Computed values

Ca2HfNbSb4 (space group No. 10) was studied in DFT (PBEsol) (remark: without LO-TO splitting), where its top zone-centre optical mode equals 212 cm⁻¹.
Within HSE06+D3(BJ), F (space group No. 87) (at p = 2 GPa) (remark: without LO-TO splitting) is found to have a top zone-centre optical mode of 1102 cm⁻¹.
Within DFT (PBEsol), FeAuF6 (space group No. 148) (remark: without LO-TO splitting) is found to have a top zone-centre optical mode of 503 cm⁻¹.
Ta2CoRu5 (space group No. 139) (at p = 3 GPa) was studied in DFT (r2SCAN) (remark: without LO-TO splitting), where its top zone-centre optical mode equals 259 cm⁻¹.
Within MACE-MPA-0 (machine-learned potential), SrZn2P2 (space group No. 139) (remark: without LO-TO splitting) is found to have a top zone-centre optical mode of 274 cm⁻¹. When SrZn2P2 (P-3m1) is measured, the highest zone-centre phonon is 313 cm⁻¹ (film, Raman).
VP2 (space group No. 12) (under uniaxial strain of +1.6% in the [001] direction) was studied in PET-MAD-S 1.6 (machine-learned potential) (remark: without LO-TO splitting), where its top zone-centre optical mode equals 417 cm⁻¹.
Within SevenNet-l3i5 (machine-learned potential), ScCdGaAl (space group No. 47) (remark: without LO-TO splitting) is found to have a top zone-centre optical mode of 227 cm⁻¹.
K2AcLuSe4 (space group P2/m) was studied in DFT (r2SCAN) (remark: without LO-TO splitting), where its top zone-centre optical mode equals 164 cm⁻¹.
Within MACE-MPA-0 (machine-learned potential), MnPt3 (space group No. 221) (cell parameters taken from MnFe3) (remark: without LO-TO splitting) is found to have a top zone-centre optical mode of 362 cm⁻¹.
Sc2SbBi (space group No. 194) (+0.5% (0001) biaxial strain) was studied in SevenNet-l3i5 (machine-learned potential) (remark: without LO-TO splitting), where its top zone-centre optical mode equals 200 cm⁻¹.
La3SnO (space group No. 221) (-0.8% (001) biaxial strain) was studied in SevenNet-0 (machine-learned potential) (remark: without LO-TO splitting), where its top zone-centre optical mode equals 165 cm⁻¹.
LiTiRhPb (space group No. 216) was studied in PET-OMAD-S+D3(BJ) (machine-learned potential) (remark: without LO-TO splitting), where its top zone-centre optical mode equals 400 cm⁻¹.